When CrC (Fm-3m) is calculated with PET-OMat-S (machine-learned potential), the compression modulus is 286 GPa.

When tetragonal HfZrBa2O6 (P4/mmm) is calculated with PBEsol, the volume per atom is 14 Å^3/atom.

We ran LDA on LiGaO2 (P4/mmm) (-1.6% uniaxial strain along [001]) and found that its lowest optical phonon frequency at Γ (imaginary shown as negative) is 106.0 cm^-1.

We ran SevenNet-l3i5+D3(BJ) (machine-learned potential) on SnTiO4 (Cmmm) and found that its ΔHf is -2.4 eV atom⁻¹.

We ran PET-OMat-S+D3(BJ) (machine-learned potential) on Ga2S2Te (I41md) (at 4 GPa) and found that its lowest optical phonon frequency at Γ (imaginary shown as negative) is 42.76 cm^-1.

When tetragonal LaCeSb2Te2 (P4mm) is calculated with PET-OMat-S (machine-learned potential), the volume per atom is 31 Å^3/atom.

When monoclinic Mo2TiHfSi4 (Pm) is calculated with r2SCAN, the ΔHf is -0.5 eV atom⁻¹.

When tetragonal Cu2BaSe2 (I4/mmm) is calculated with r2SCAN, the C33 is 99.54 GPa, the C44 is 17.17 GPa, the Poisson's ratio (Voigt–Reuss–Hill average) is 0.333, the isotropic aggregate VP is 3.783 km/s, the polycrystalline transverse sound velocity is 1.894 km/s and the ΘD (elastic) is 226.7 K.

We ran PBE on orthorhombic NbCu2KSe4 (Ama2) (under 4 GPa pressure) and found that its unit cell dimension a is 7.404 angstrom, its b is 18.15 angstrom, its length of lattice vector c is 5.577 angstrom, its density ρ is 5.096 g/cm3, its ⟨dNN⟩ is 2.512 angstrom and its shortest Cu–X distance (X in the first shell) is 2.406 angstrom. When NbCu2KSe4 (Ama2) is measured, a = 7.645, b = 18.791, c = 5.663 Å (single crystal, 106 K, single-crystal X-ray diffraction, on the paper's own axes).

We ran PBEsol on a sheet of ordered W0.5Mo0.5Se2 (lattice parameters set to WMoS4 values) and found that its EA is 3.8 eV.

When hexagonal CoMnSc12Te4 (P-62m) (under 6 GPa pressure) is calculated with PBEsol, the calculated electronic band gap is 0.0 eV.

We ran r2SCAN+rVV10 on a sheet of BiSb3Se4Te2 (-1.6% in-plane biaxial strain) and found that its EA is 4.6 eV.

When TiN (+2.25% isotropic strain within the (001) plane) is calculated with MEAM (force field), the total energy per atom referenced to zero strain is 19.30 meV per atom and the direction-averaged in-plane stress σip (positive for tension) is 13.56 GPa.

We ran PBEsol on tetragonal Ga3PAs2 (I-4m2) and found that its density ρ is 4.956 g/cm3, its ⟨dNN⟩ is 2.409 angstrom, its unit cell dimension a is 3.953 angstrom, its length of lattice vector c is 16.72 angstrom and its average distance from the Ga site to its 4 nearest neighbors is 2.419 angstrom.

When rhombohedral InTlP2 (R3m) (+2% isotropic strain within the (11-20) plane) is calculated with PBE, the lowest optical phonon frequency at Γ (imaginary shown as negative) is 44.75 cm^-1.

We ran PBEsol on GaN (under 12 GPa pressure) and found that its ΔV/V0 is -5.473 %.

When orthorhombic Al8TaTi3 (Imm2) is calculated with PBE (remark: doubtful: it includes the strain energy of another functional's geometry), the ΔHf is -0.4 eV atom⁻¹.

When orthorhombic Sb2SSeI2 (Pmn2_1) (-3% (001) biaxial strain, out-of-plane dimension fixed) is calculated with PET-MAD-S 1.6+D3(BJ) (machine-learned potential), the total energy per atom referenced to zero strain is 10.52 meV per atom and the direction-averaged in-plane stress σip (positive for tension) is -1.983 GPa.

When Sc2VCo5B2 (P4/mbm) is calculated with PBE, the highest spin moment of any atom is 0.000 μ_B.

When α-quartz SiO2 (P3_221) (under 1.5 GPa pressure) is calculated with PBEsol, the static εr is 5. When SiO2 (quartz, P3121) at ambient pressure is measured, the static permittivity is 4.3 (static).

When rhombohedral GaSc3O6 (R3) (+3% isotropic strain within the (11-20) plane) is calculated with PBEsol (remark: doubtful), the directional harmonic mean hole mass ⟨1/mh*⟩⁻¹ is 1.265 m_0.

When trigonal TaNb2CN2 (P3m1) is calculated with RPBE, the mean density of states in a window of roughly ±0.2 eV centred on EF is 0.398 states/eV per atom.

We ran PBEsol on AgGaOS (Pmm2) (-1.2% biaxial strain in the (010) plane) and found that its unit cell dimension a is 3.230 angstrom, its b is 3.682 angstrom, its length of lattice vector c is 5.610 angstrom, its density ρ is 5.615 g/cm3, its ⟨dNN⟩ is 2.091 angstrom and its shortest S–X distance (X in the first shell) is 2.269 angstrom.

When a sheet of MoSe2 is calculated with LDA (remark: without LO-TO splitting), the highest Γ-point phonon frequency is 360 cm^-1.